Calculated properties

Crystal; Space group; Case; Functional; Remark; Result; measured
Ag4Zn (001) surface; C2/m; film 9.0 angstroms in thickness; AM05; -; γ_surf 1.4 J/m^2; -
Fe3Ir (100) surface; Pmmn; film 4.0 angstroms in thickness; PBEsol+SOC; -; "density of states within about 0.2 eV of the Fermi energy 1.697 states/eV per atom; max. atomic spin moment ms 2.473 μ_B; maximum on-site orbital magnetic moment (absolute value) 0.129 μ_B"; -
La3Ni7Cu2; C2/m; -; SevenNet-0 (machine-learned potential); -; "second-order elastic constant C44 24.20 GPa; isotropic Poisson ratio (VRH) 0.383; polycrystalline longitudinal sound velocity 4.201 km s⁻¹; isotropic aggregate VS 1.833 km s⁻¹; elastic Debye temperature θD 246.6 K"; -
CoPtNi2Al4; I4/mmm; neutral Al vacancy, supercell size: 32 atoms, reference: pure elements; r²SCAN; -; formation energy E_f 2.3 eV; -
Sc3ZnGa2; P4/mmm; neutral Ga vacancy, supercell size: 24 atoms, reference: pure elements; LDA; doubtful: it includes the strain energy of another functional's geometry; formation energy E_f 1.9 eV; -
BaRuP (101) surface; P4/nmm; film 3.7 angstroms in thickness; PBEsol; -; computed electronic band gap 0.0 eV; -
Ti3Pd4; R-3; Pd-site Cu (8-fold site), 1 of 16 replaced; PBEsol; -; ΔE_sub 0.8 eV; -
FeCoPdNi (110) surface; P4mm; film 3.6 angstroms in thickness; EAM (force field); -; γ_surf 1.8 J/m^2; -
Nb2RhAl3 (10-10) surface; P6_3/mmc; film 4.5 angstroms in thickness; r²SCAN; -; "mean nearest-neighbour distance 2.514 Å; z_max − z_min of the slab's atomic positions 2.972 Å; shortest nearest-neighbor distance 2.469 Å"; -
rock-salt SnTe; Fm-3m; -; HSE06; -; computed electronic band gap 0.2 eV; band gap 0.2 eV
Zn6SiGe2O12; P1; -; r²SCAN; -; computed electronic band gap 3.0 eV; -
CoNi2Al4; R-3m; Ni-site Cu, 1 of 8 replaced; r²SCAN; -; "cell parameter a 4.014 Å; c-axis length 19.42 Å; doped-site bond distance d_avg, averaged over the 11 nearest neighbours 2.571 Å; lattice volume change on a per-atom basis 0.669 %"; -
Al; P31m; In substituting for Al (site 1 of 4), 1 in 54; MACE-MPA-0 (machine-learned potential); -; ΔE_sub 0.8 eV; -
CoGaGe; F-43m; (110) surface, 5.9 Å film; PBEsol+DMFT; -; "largest persistent d-electron local moment in the paramagnet 0.236 μ_B; largest instantaneous d-electron local moment 1.407 μ_B; effective mass enhancement 1.357"; -
Pt7SnSb2 (100) surface; I4/mmm; film 7.9 angstroms in thickness; BEEF-vdW; -; work function 4.9 eV; -
TiV5; C2/m; -; PET-OMat-S (machine-learned potential); without LO-TO splitting; maximum zone-center phonon frequency (no LO-TO splitting) 240 cm^-1; -
MgPb4S4Se; C2/m; -; TASK; -; me* 0.27 mₑ; -
TiAlTa2C4; P2/m; neutral Ta vacancy (site 2 of 2), supercell size: 32 atoms, reference: pure elements; LDA; doubtful: it includes the strain energy of another functional's geometry; formation energy E_f 7.5 eV; -
ReOF2; C2/m; nanosheet, 2-layer slab; HSE06; doubtful; work function 7.3 eV; -
LaPtGe2; Cmcm; -; BEEF-vdW; -; density of states within about 0.4 eV of the Fermi energy 0.408 states/eV per atom; -
Y3CTe (100) surface; Cmcm; film 7.6 angstroms in thickness; PBEsol; -; density of states within about 0.2 eV of the Fermi energy 0.694 states/eV per atom; -
Sr2AuZn3; Fmmm; neutral Au vacancy, 36-atom host supercell; HSE06; -; density of states within about 0.4 eV of the Fermi energy 0.527 states/eV per atom; -
Sr2BeP2; Cmc2_1; -; PBEsol; -; "density of states within about 0.2 eV of the Fermi energy 0.097 states/eV per atom; Voigt–Reuss–Hill shear modulus 29.82 GPa; modulus of elasticity (Hill average) 74.34 GPa; isotropic Poisson ratio (VRH) 0.246; polycrystalline longitudinal sound velocity 5.084 km s⁻¹; isotropic aggregate VS 2.949 km s⁻¹"; -
Ti5GaSi2; I4/mcm; neutral Ti vacancy (14-fold site), supercell size: 32 atoms, reference: pure elements; LDA; doubtful: it includes the strain energy of another functional's geometry; formation energy E_f 3.3 eV; -